Simulation summary

r²SCAN+rVV10 run on Al1 Br6 K1 Pd1 (space group P21/m) finished: net moment = 0.00 μB/atom
r²SCAN+U run on chromium(II) oxide (space group C2/m) finished: density = 4.82 g/cm³, energy above competing phases = 241 meV/atom
r2SCAN meta-GGA run on Cs1 F4 Mn1 (space group P4/n) (remark: the magnetic order is undecided) finished: largest atomic moment = 3.24 μB, magnetisation = 0.47 T, lead of parallel spins over the best other order = 0.0 meV per magnetic atom; vs measured: ordered moment = 4 μB (for Mn, 2.2 K, neutron powder diffraction)
learned potential, on a structure that it relaxed and DFT didn't run on As2 Cr1 Fe4 Mn1 (100) (space group Amm2) finished: adsorption energy of H by a learned potential, on a structure that it relaxed and DFT didn't = -0.62 eV
r²SCAN+rVV10 with independent particles and G0W0's gap, where absorption reaches 1 per μm run on cubic cadmium indium sulfide, gap: G0W0, wavelength: 480, thickness: 500 (remark: by direct transitions alone, 0.36 eV above the indirect gap) finished: photon energy at which absorption reaches 1 per μm = 2.86 eV
r2SCAN meta-GGA run on B4 Gd1 Ir6 La1 (space group P6/mmm) finished: net moment = 0.59 μB/atom
r2SCAN meta-GGA run on Ba2 Hf1 O6 Zr1 (space group P4/mmm) finished: energy of formation = -3.62 eV/atom
r2SCAN meta-GGA run on Ba5 Br4 P2 (space group C2/m) finished: volume = 41.1 Å³/atom